Calculated properties

Calculations on CuCdF4 in I4/mcm with DFT-HSE06 yield a computed least direct gap of 5.49 eV.
Calculations on the (101) surface of ScMo2O6 in P42/mnm with DFT-r2SCAN yield a work function of 5.26 eV.
With DFT-r2SCAN, we obtain for Cr2DySi2C in #123 a shear modulus of 107 GPa and a Young's modulus of 262 GPa.
Calculations on In4Co2Zr4Mg in #10 with DFT-r2SCAN yield a magnetic moment of 0.04 μB/atom.
With DFT-r2SCAN, we obtain for Zr5K4O12 in #164 a bulk modulus of 139 GPa.
Calculations on Au4CeBaGe4 in #99 with DFT-r2SCAN yield a formation energy of -0.55 eV/atom.
In experiments on Al4BaSe7 (Pc), the volume is 25.32 Å³/atom (93 K, diffraction). With DFT-r2SCAN, we obtain for Al4BaSe7 in #7 a volume of 26.8 Å³/atom.
Calculations on TiNaF4 in #60 with r2SCAN+U+rVV10 yield a largest atomic moment of 0.69 μB, a magnetisation of 0.00 T and a lead of parallel spins over the best other order of -6 meV per magnetic atom.